At the a Pourbaix diagram (r2SCAN, with tabulated energies of ions and oxides) level, Na8 O10 P2 [P1̄] (pH: 7) shows an aqueous decomposition free energy ΔG_pbx at 1.23 V and pH 7 of 0.40 eV/atom, a fraction of non-O, non-H atoms dissolved or released as gas at pH 7 and 1.23 V of 100 % and a PBR based on oxygen-containing solid products (pH 7, 1.23 V) of 0.0.
At the a Pourbaix diagram (r2SCAN, with tabulated energies of ions and oxides) level, Ge4 Mg2 O18 Te1 Zn5 [P3] (pH: 7) shows an aqueous decomposition free energy ΔG_pbx at 1.23 V and pH 7 of 0.06 eV/atom, a fraction of non-O, non-H atoms dissolved or released as gas at pH 7 and 1.23 V of 67 % and a PBR based on oxygen-containing solid products (pH 7, 1.23 V) of 0.4.
At the a Pourbaix diagram (r2SCAN, with tabulated energies of ions and oxides) level, Bi1 Ga1 O6 Sr2 [P2₁/c] (pH: 7) shows an aqueous decomposition free energy ΔG_pbx at 1.23 V and pH 7 of 0.27 eV/atom, a fraction of non-O, non-H atoms dissolved or released as gas at pH 7 and 1.23 V of 50 % and a PBR based on oxygen-containing solid products (pH 7, 1.23 V) of 0.5.